Simulation summary

formula; space group; system; theory; result; experimental value
ZrW₂; I4₁/amd; W_Zr⁰, biaxially strained by -2.4% in the (001) plane, supercell of 24 atoms, tungsten-rich; PET-OMat-S (machine-learned potential); ΔEf 1.02 eV; -
Al3InS6; R3; -; PBEsol; bulk modulus 96 GPa; -
BiSbMnFeO₆; R3; -; PBEsol; net magnetization 0.70 μB per atom; -
WSSe; R3m; 2D form, thickness of 2 layers; SCAN; calculated lowest direct bandgap 1.095 eV; WSSe (alloy, P63/mmc): optical gap 1.77 eV (1 layer, micro-photoluminescence peak)